Calculated properties

[DFT-r2SCAN] CdZnS2 in No. 115: reciprocal of the direction-averaged inverse hole effective mass = 0.373 m₀
[DFT (LDA)] defect chalcopyrite cadmium thiogallate, at p = 1.5 GPa: reciprocal of the direction-averaged inverse hole effective mass = 0.392 m₀; vs observed: CdGa2S4 (I-4) at ambient pressure: hole mass = 0.59 m_e (single crystal, 10 K, analysis of measured exciton spectra)
[DFT-PBE] CuAu-ordered GaAlAs2, uniaxially strained by -0.8% along [001]: reciprocal of the direction-averaged inverse hole effective mass = 0.162 m₀
[MS2] MgZn2Se3 in I-4m2: reciprocal of the direction-averaged inverse hole effective mass = 0.366 m₀